ScBi4SbTe9 (Cm), sheet, 1 layer by r2SCAN+D3(BJ) -> calculated energy band gap 1.31 eV
TaNb₃C₂N₂ (P-6m2), (11-20) slab, thickness t = 7.5 Å by PET-OMat-S (machine-learned potential) -> surface energy 2.66 J/m^2
MgOsO₄ (Cmmm), (010) slab, thickness t = 6.5 Å by MS-B86bl (remark: doubtful) -> work function Φ 5.88 eV
PdPtAg₂O₄ (P2/m) by TPSS (remark: doubtful: it includes the strain energy of another functional's geometry) -> mixing enthalpy with respect to P2/m PdAgO₂ and P2/m PtAgO₂ 14.19 meV atom⁻¹
Hf₃Zr₃CN₃ (P1), neutral hafnium monovacancy (site 3 of 3), 30 atoms per supercell by r2SCAN+rVV10 -> mean density of states in a window of roughly ±0.4 eV centred on E_F 0.434 states/eV per atom
V12Al3Sn (Pmmm) by BEEF-vdW -> mean density of states in a window of roughly ±0.4 eV centred on E_F 1.345 states/eV per atom
Ta₂VCo₃ (P6₃/mmc) by GAM -> mean atomic volume 13.2 Å3/atom
L10 VIr, aluminum at the iridium position, site fraction 1/16 by MS-B86bl -> mean density of states in a window of roughly ±0.4 eV centred on E_F 0.900 states/eV per atom
Co4PtNi4 (I4/mmm), (110) surface, 21.2 Å film by r2SCAN+rVV10 (remark: doubtful: the run may have ended in a false, metastable or unconverged electronic or spin state) -> mean density of states in a window of roughly ±0.2 eV centred on E_F 0.834 states/eV per atom, spin polarization near E_F -64.15 %
FeRh₂In (Fm-3m), (110) slab, thickness t = 4.4 Å by HSE12s -> work function Φ 4.42 eV
Sr₃Pt (P6₃22) by vdW-DF3-opt1 (remark: doubtful: the average over energy may be far from the value at the Fermi level itself, and can even change the other way) -> mean density of states in a window of roughly ±0.4 eV centred on E_F 0.615 states/eV per atom
corundum-type Ga₂O₃ by DFT-LDA -> mean atomic volume 9.7 Å3/atom [experiment: Ga2O3 (C2/m): volume = 10.44 Å³/atom (273 K, diffraction)]
TiTe₂ (P6₃mc), sulfur at the tellurium position (site 1 of 2), site fraction 1/16 by rVV10 -> mean density of states in a window of roughly ±0.4 eV centred on E_F 0.549 states/eV per atom
MgCeSn2 (I-42m), (101) surface, 13.5 Å film by DFT (PBEsol) -> magnetic moment per atom 0.19 μ_B/atom
ordered Mg₀.₆₂₅Zn₀.₃₇₅O (Pm) by SevenNet-0 (machine-learned potential) -> mixing enthalpy with respect to R3m ZnO and R3m MgO -9.746 meV atom⁻¹
Ti₄C₂AsP (P-6m2) by r2SCAN meta-GGA -> mean density of states in a window of roughly ±0.2 eV centred on E_F 0.616 states/eV per atom
RuCu₃Zn₄ (P4/mmm), aluminum at the zinc position, site fraction 1/16 by rev-vdW-DF2 (remark: doubtful: it includes the strain energy of another functional's geometry) -> ΔE_sub -0.44 eV
K2NiF4-type Sr₂VO₄, niobium at the vanadium position, site fraction 1/5 by PBEsol+DMFT -> largest screened d-shell local moment in the paramagnetic phase 1.031 μ_B, largest instantaneous d-shell moment m_inst 1.665 μ_B
HfZrGe2 (Pmc21), (110) surface, 9.4 Å film by r2SCAN meta-GGA -> average distance from each atom to its closest neighbor 2.643 Å, slab thickness between the outermost nuclei 8.075 Å, minimum interatomic distance 2.545 Å
YCo₄Al (P-6m2), rhodium at the cobalt position (6-fold site), site fraction 1/24 by r2SCAN meta-GGA -> mean density of states in a window of roughly ±0.4 eV centred on E_F 0.766 states/eV per atom, spin polarization near E_F -48.56 %, total spin moment m_s of the cell 32.41 μ_B, max. atomic spin moment m_s 1.814 μ_B
RbKCl₂F₁₂ (R-3) by r2SCAN meta-GGA -> hole conductivity effective mass (directional harmonic mean) 5.762 m0, mixing enthalpy with respect to R-3 KClF₆ and R-3 RbClF₆ 0.968 meV atom⁻¹
InNiSn (F-43m), Co substituting for Ni, 1 in 8 by r2SCAN+rVV10 -> mean density of states in a window of roughly ±0.4 eV centred on E_F 0.395 states/eV per atom
In₂Sb₂S₃Te₃ (R3m) by PET-OMAD-S+D3(BJ) (machine-learned potential) -> elastic stiffness c44 22.80 GPa, Voigt-Reuss-Hill Poisson ratio ν_VRH 0.311
CdSbP (C2), (100) surface, 4.4 Å film by HISS -> calculated smallest direct gap 1.811 eV